First-principles data

Formula, Symmetry, System, Functional, Remark, Result, lab value
Co5 Fe4 Ni7, "P2/m, monoclinic", -, r2SCAN+rVV10, -, density of states within about 0.4 eV of the Fermi energy 0.642 states/eV per atom; spin polarization around the Fermi energy -59.12 %; maximum local spin moment 3.078 μ_B, -
Ba1 O8 P2 Sc1, "P-3m1, trigonal", "Sb atom occupying a P lattice site (Sb_P), 1 in 6", r2SCAN, -, density of states within about 0.4 eV of the Fermi energy 0.706 states/eV per atom, -
Fe2Ge, I4/mmm, "(001) surface, 11.6 Å film", PBEsol, -, density of states within about 0.2 eV of the Fermi energy 0.894 states/eV per atom; spin polarization around the Fermi energy -50.36 %; maximum local spin moment 2.343 μ_B, -
Ba2 H2 S1(11-20), "P-3m1, trigonal", 8.9 Å film, TPSS, -, calculated band gap 2.68 eV, -
Y2C3N6, P-1, -, HSE06, -, calculated maximum gap around the Fermi energy 3.594 eV; calculated energy gap between occupied and unoccupied states 3.594 eV, -
Ir1 Ni1 Sc1 Y1, "F-43m, cubic", -, MACE-MPA-0 (machine-learned potential), -, cell volume per atom 18.3 Å³/atom, -
Ge1 Hg1 Te1, "P3m1, trigonal", -, r2SCAN, -, density of states within about 0.4 eV of the Fermi energy 0.231 states/eV per atom, -
Li2 N2 U1(11-20), "P-3m1, trigonal", 3.4 Å film, PBEsol+SOC, -, density of states within about 0.2 eV of the Fermi energy 1.065 states/eV per atom; maximum local spin moment 1.033 μ_B; magnitude of the largest atomic orbital magnetic moment 0.898 μ_B, -
Pt1 Se4 Te1, -, 2D slab, vdW-DF3-opt2, -, electron affinity χ 4.73 eV, -
Ge1 Hf1 O4(100), "P4/nbm, tetragonal", 10.2 Å film, SevenNet-0 (machine-learned potential), -, specific surface energy 0.89 J m-2, -
Cu2 Ga1 Ni3(100), "Cmmm, orthorhombic", 11.0 Å film, r2SCAN+rVV10, -, density of states within about 0.2 eV of the Fermi energy 0.568 states/eV per atom, -
Cd5 Hg2 In1 S12 Zn4, "P3m1, trigonal", middle pair, vdW-DF-cx, doubtful: it includes the strain energy of another functional's geometry, pair interaction energy (negative = attractive) 0.045 eV, -
Ge1 Pd2, "P31m, trigonal", "Sn atom occupying a Pd lattice site (Sn_Pd) (11-fold site), 1 in 18", r2SCAN, -, substitution energy E_sub 1.71 eV, -
N1 Nb2 Zr1(100), "P4/nmm, tetragonal", 9.8 Å film, r2SCAN, -, specific surface energy 2.41 J m-2, -
F5 H4 K1, "I4_1/a, tetragonal", "Na atom occupying a K lattice site (Na_K), 1 in 4", HSE06, -, calculated maximum gap around the Fermi energy 9.788 eV; calculated energy gap between occupied and unoccupied states 9.788 eV, -
Se10 Sn3 Zr2, "C2/m, monoclinic", "neutral native Zr interstitial (Zr_i), 30-atom cell", r2SCAN+D3(BJ), -, largest displacement magnitude among host-lattice atoms 0.401 Å, -
Mg1 S1 Te3 Zn3, "Pm, monoclinic", "Se atom occupying a Te lattice site (Se_Te) (next to 2 Mg and 2 Zn), 1 in 12", HSE06, -, calculated maximum gap around the Fermi energy 1.578 eV; calculated energy gap between occupied and unoccupied states 1.578 eV, -
LaPd3S4, Pm-3n, "neutral Pd vacancy, 32-atom cell, from the pure elements", PBEsol, -, E_f 0.89 eV, -
Co2 Hf2 Ir1, -, "slab cut parallel to the (100) plane, about 10 Å thick (on the ordered crystal's own axes)", HSE06, -, density of states within about 0.2 eV of the Fermi energy 0.434 states/eV per atom; spin polarization around the Fermi energy 18.39 %; maximum local spin moment 2.097 μ_B, -
Cu1 Ni4 Pt2 Rh1, "I4/mmm, tetragonal", -, HSE06, doubtful: it includes the strain energy of another functional's geometry, alloy formation enthalpy from the I4/mmm parent compounds RhPt2Cu5 and RhPt2Ni5 13.22 meV atom⁻¹, -
zinc-blende LiCl, -, -, B3PW91, -, calculated maximum gap around the Fermi energy 7.802 eV; calculated energy gap between occupied and unoccupied states 7.802 eV, "LiCl (rock salt, Fm-3m): band gap = 9.4 eV (mostly low-temperature values)"
Se2 Ti1, "P6_3/mmc, hexagonal", "2D slab, 2 layers", rev-vdW-DF2, -, density of states within about 0.2 eV of the Fermi energy 0.368 states/eV per atom, -
Ga3 O14 Sb1 Si2 Sr3, "P321, trigonal", "Pb atom occupying a Ga lattice site (Pb_Ga), 1 in 6", TASK, -, net μ_spin per cell 1.003 μ_B; maximum local spin moment 0.271 μ_B, -
Al3 Co1 Cu1(11-20), "R3m, rhombohedral", 8.2 Å film, HSE06, doubtful: it includes the strain energy of another functional's geometry, specific surface energy 1.20 J m-2, -
Br3 Cs1 Ni1(11-20), "P6_3/mmc, hexagonal", 11.1 Å film, PBEsol, -, electron affinity χ 4.77 eV, -
Bi6 Ga5 In1, "C2/m, monoclinic", -, MACE-MPA-0 (machine-learned potential), -, highest Γ-point phonon frequency of the simulation cell 86.42 cm^-1, -
Zr3Au2Al, Fd-3m, -, PET-OMat-S (machine-learned potential), -, heat of formation -0.48 eV/atom, -
Ga1 La1 Rh1(10-10), "P-62m, hexagonal", 18.4 Å film, HSE06, -, density of states within about 0.2 eV of the Fermi energy 0.610 states/eV per atom, -
H2 Li1 N1, "C2/c, monoclinic", -, HSE06+D3, -, cell volume per atom 8.0 Å³/atom, H2 Li1 N1 (I-4): volume = 8.13 Å³/atom (diffraction)
Li3 O4 Ta1, "I-43m, cubic", "neutral missing O atom (V_O) (next to 5 Li and 1 Ta), 32-atom cell, from the pure elements", r2SCAN, -, E_f 7.18 eV, -
Ga1 In1 Pd4 Sc1 Zn1, "Immm, orthorhombic", -, r2SCAN, -, D_calc 9.378 g cm⁻³; mean distance to the closest neighbouring atom 2.704 Å; length of lattice vector a 6.272 Å; b-axis lattice constant 6.372 Å; unit-cell edge length c 12.77 Å; mean interatomic distance between gallium and its 8 nearest neighbouring atoms 2.670 Å, -
Cs1 Ga1 P1(100), "Immm, orthorhombic", 5.8 Å film, HSE06, "doubtful: the run may have ended in a false, metastable or unconverged electronic or spin state", density of states within about 0.2 eV of the Fermi energy 0.672 states/eV per atom, -